Crystal; Space group; Case; Functional; Remark; Result; measured
Ga4TeSe2S; R3m; -; PBE+D3(BJ); -; calculated E_g^dir 0.592 eV; -
Ge6O; P-31c; -; DFT-PBEsol; -; volume per atom 17 Å3/atom; -
Pt2NiAg2Cu7; Pmmm; ε_biax = -2.4% in the (001) plane; DFT-PBE; -; "DOS near E_F (about ±0.4 eV) 0.461 states/eV per atom; strain energy 6.864 meV per atom; mean in-plane stress σ_∥ (positive = tensile) -3.693 GPa"; -
AlTaO4; Cmc21; -; DFT-PBE; -; "theoretical density 6.143 g/cm³; average nearest-neighbor distance 1.851 Å; lattice parameter a 3.635 Å; b-axis length 16.12 Å; c 5.018 Å; average distance from the Al site to its 7 nearest neighbors 2.237 Å"; AlTaO4 (alumotantite, Pbcn): density = 7.47 g/cm³
Y2AgCuCl8; P-4; -; DFT-PBEsol; -; volume per atom 26 Å3/atom; -
MnSeO4; Cmcm; -; MACE-MPA-0 (machine-learned potential); not the ground state; incompressibility 59 GPa; -
SiGe5Sb8; Pm; -; DFT-PBEsol; -; ΔE_f 0.3 eV/atom; -
VSnSe4; P-3m1; +1.5% uniaxial deformation along [11-20], cell otherwise fixed; PBE+D3(BJ); -; "average nearest-neighbor distance 2.611 Å; smallest first-neighbour distance of tin 2.682 Å; maximum distance from Sn to its first-shell neighbors 2.693 Å"; -
SrAl2Si2; P-3m1; under 1 GPa; DFT (r2SCAN); -; "DOS near E_F (about ±0.2 eV) 0.090 states/eV per atom; melting temperature T_m 1320 K"; SrAl2Si2 (P-3m1) at ambient pressure: melting point = 1293 K (thermal analysis)
TiRuPt2Si8; P2/m; under 4 GPa; DFT (r2SCAN); -; volume per atom 15 Å3/atom; -
Al3Ga5N8; Pmm2; -; DFT (r2SCAN); -; harmonic average of the effective mass of holes over crystal directions 0.452 m_0; -
Cu2ScGaO4; P-3m1; -; vdW-DF-C09; -; volume per atom 12 Å3/atom; -
Fe2Co3Ni3; Pmmm; -; rev-vdW-DF2; -; "DOS near E_F (about ±0.2 eV) 0.839 states/eV per atom; spin polarisation near the Fermi level -51.50 %; maximum local spin moment 2.631 μ_B"; -
anatase HfO2; -; -; DFT-PBE; -; calculated energy gap 4.5 eV; HfO2 (monoclinic, P21/c): band gap = 5.7 eV
Cd2SbI; P4/mmm; -; PET-MAD-S 1.6 (machine-learned potential); -; "elastic modulus C44 23.04 GPa; ν (Hill average) 0.343"; -
tetragonal NaNbO3; P4/mbm; -; DFT-PBE; -; calculated energy gap 1.7 eV; NaNbO3 (Pbcm): band gap = 3.48 eV